Calculated properties

When Cs2MoOCl5 (I4mm) is calculated with r2SCAN+D3(BJ)-ATM, the maximum local spin moment is 0.481 μB.
When the (11-20) surface of BaRhBiO6 (P312) (8.1 Å film) is calculated with HSE06 hybrid DFT, the maximum local spin moment is 0.411 μB.
When Na2PdCrF7 (Imma) is calculated with r2SCAN meta-GGA (remark: doubtful: the run may have ended in a false, metastable or unconverged electronic or spin state), the maximum local spin moment is 0.895 μB.
When a neutral I vacancy (next to 2 Ga and 1 Y) in YGaI4 (C2/m) (36-atom host supercell) is calculated with N12, the maximum local spin moment is 0.113 μB.
We ran r2SCAN meta-GGA on Ca3CrN3(001) surface (Cmcm) (t_film = 5.0 Å) and found that its maximum local spin moment is 0.132 μB.
When AgCu2BiF8 (I422) is calculated with r2SCAN+D3(BJ), the maximum local spin moment is 0.762 μB.
We ran DFT-LDA on CuSeO4 (copper selenate) (C2/c) and found that its maximum local spin moment is 0.582 μB. Measurements on CuSeO4 (Pnma) find an ordered moment of 0.9 μB (for Cu, 7.2 K).
When W substituting for Te in α-TeO2 (P41212) (1 in 8) is calculated with HSE06 hybrid DFT (remark: doubtful: differences from other cells or methods may come from unequal k-meshes, smearings or other settings), the maximum local spin moment is 1.053 μB.
We ran DFT (PBEsol) on Cs2KMoBr4Cl2 (I4/mmm) and found that its maximum local spin moment is 1.900 μB.
When a neutral F vacancy (site 4 of 4) in Ge2OF4 (Cc) (28-atom host supercell) is calculated with r2SCAN meta-GGA (remark: doubtful: the result may have an error that comes from the set-up or the analysis), the maximum local spin moment is 0.065 μB.
We ran HSE06 hybrid DFT on a neutral Te vacancy in a sheet of ZrTe (zirconium monotelluride) (36-atom host supercell) and found that its maximum local spin moment is 0.233 μB.
When VNb4O12 (P1) is calculated with DFT (PBEsol), the maximum local spin moment is 0.710 μB.
We ran DFT (PBEsol) on SrRuNiO6(11-20) surface (P312) (t_film = 10.0 Å) and found that its maximum local spin moment is 0.823 μB.
When a substitutional Cs impurity at the Ba site (7-fold site) in Ba3VO6 (Cmc21) (8.33% Cs-doped) is calculated with DFT-LDA (remark: doubtful), the maximum local spin moment is 0.598 μB.
We ran PBEsol+U on CaPuO4(11-20) surface (R-3m) (t_film = 5.8 Å) and found that its maximum local spin moment is 2.844 μB.
We ran DFT-LDA on Si31Cl (R3m) (remark: doubtful) and found that its maximum local spin moment is 0.022 μB.
We ran HSE06 hybrid DFT on Mg2CuAs2O8(001) surface (P-1) (t_film = 6.2 Å) and found that its maximum local spin moment is 0.760 μB.
We ran rVV10 on a neutral O interstitial defect in Hf3V2Se9Te (P3m1) (45-atom host supercell) and found that its maximum local spin moment is 1.345 μB.
We ran HISS on a neutral B interstitial defect in MnPd14Ag (P4/mmm) (32-atom host supercell) and found that its maximum local spin moment is 4.502 μB.
When Zn26FeSe27 (F-43m) is calculated with DFT (PBEsol), the maximum local spin moment is 3.194 μB.
When Cs2NaFeCl6 (cesium sodium iron chloride) (I4/mmm) is calculated with r2SCAN meta-GGA, the maximum local spin moment is 4.072 μB. In the lab, Cs2NaFeCl6 (Fm-3m) shows an ordered moment of 3.4 μB (for Fe, 1.5 K, neutron powder diffraction).
We ran DFT (PBEsol) on cubic rubidium nickel fluoride (Pm-3m) and found that its maximum local spin moment is 1.542 μB.
We ran TASK on Ca4FeO5(001) surface (I4/m) (t_film = 9.4 Å) and found that its maximum local spin moment is 3.727 μB.
When TiVO4 (P-1) is calculated with LDA+U, the maximum local spin moment is 0.981 μB.
When BaSrCrO4(010) surface (P21/m) (t_film = 5.8 Å) is calculated with r2SCAN+rVV10, the maximum local spin moment is 1.553 μB.
When W substituting for Ta in GaTaO4 (I41md) (1 in 8) is calculated with DFT (PBEsol) (remark: doubtful: the result may have an error that comes from the set-up or the analysis), the maximum local spin moment is 0.424 μB.
When a neutral H vacancy (1-fold site) in Rb3MnH5 (I4/mcm) (36-atom host supercell) is calculated with HSE06 hybrid DFT (remark: not the ground state), the maximum local spin moment is 3.825 μB.
When a substitutional Co impurity at the Fe site in calcite-type iron borate (substituted fraction x = 1/8) is calculated with HSE06 hybrid DFT, the maximum local spin moment is 4.253 μB.
We ran mBEEF on Fe3Si (Fm-3m) (remark: doubtful: the cells may be in different spin or electronic states, so their differences needn't come from the stated change) and found that its maximum local spin moment is 2.633 μB. Experimentally, it has an ordered moment of 2.15 μB (Cu2MnAl type, for Fe, Fe II site).
We ran r2SCAN meta-GGA on the (100) surface of RbCrI3 (C2/m) (20.4 Å film) and found that its maximum local spin moment is 3.854 μB.
We ran r2SCAN meta-GGA on a substitutional Co impurity at the Cu site in orthorhombic SrCuO2 (substituted fraction x = 1/8) and found that its maximum local spin moment is 2.023 μB.
We ran r2SCAN+D3(BJ) on Rb2RhF6(11-20) surface (P-3m1) (t_film = 8.8 Å) and found that its maximum local spin moment is 0.679 μB.